## tetragonal Ge$_{2}$Zn$_{2}$STe$_{3}$ (P4/mmm, #123)
SevenNet-0 (machine-learned potential) results
remark: without LO-TO splitting
maximum zone-center phonon frequency (no LO-TO splitting): 185 1/cm

## rhombohedral SnIrF$_{6}$ (R$\bar{3}$, #148)
SevenNet-l3i5 (machine-learned potential) results
remark: without LO-TO splitting
maximum zone-center phonon frequency (no LO-TO splitting): 524 1/cm

## CoPt4Ni2Cu (P4mm)
EAM (force field) results
remark: without LO-TO splitting
maximum zone-center phonon frequency (no LO-TO splitting): 245 1/cm

## AgSO4 (I-4)
AM05 results
remark: without LO-TO splitting
maximum zone-center phonon frequency (no LO-TO splitting): 982 1/cm
experimental value: AgSO4 (beta, monoclinic CuSO4-related, P21/c): highest zone-centre phonon = 1184 cm⁻¹ (powder, Raman spectroscopy)